DFT results

vdW-DF-cx run on monoclinic titanium(IV) oxide (TiO₂) (C2/m, No. 12), on the lattice of ZrO2 finished: computed band gap = 1.87 eV [experiment: unstrained TiO2 (I41/amd): optical gap 3.2 eV (the edge, not the first allowed direct transition, at room temperature, by optical absorption)]
r²SCAN run on LaPdGaAl2 (Imm2) finished: computed band gap = 0.00 eV
r²SCAN run on TaPd2Ni (P4/mmm), -2.4% biaxial strain in the (001) plane finished: computed band gap = 0.00 eV
optB88-vdW run on In2Te (Cmcm) finished: computed band gap = 0.00 eV
GGA-PBEsol run on orthorhombic In-Sn-Pb compound In₄SnPb₃ (C222, No. 21) finished: computed band gap = 0.00 eV
GGA-PBEsol run on rhombohedral silver(III) fluoride (AgF₃) (R3̄c, No. 167) finished: computed band gap = 0.00 eV
HSE06+D3(BJ) run on trigonal Hf₂S₆Si (P3̄1m, No. 162) finished: computed band gap = 1.10 eV
HSE run on Sn5Si (P-62m) finished: computed band gap = 0.00 eV
HSE run on cubic ordered Mg₀.₇₅Hg₀.₂₅Te (P4̄3m, No. 215), at 2 GPa finished: computed band gap = 2.06 eV
SCAN0 run on cinnabar (mercury(II) sulfide) finished: computed band gap = 3.16 eV [experiment: band gap 2.0 eV]
GGA-PBEsol run on hexagonal tungsten mononitride (P6̄m2, No. 187), +1.8% shear strain between [1-100] and [11-20] finished: computed band gap = 0.00 eV
HSE run on tetragonal Al₄NP₂Sb (P4̄m2, No. 115) finished: computed band gap = 0.80 eV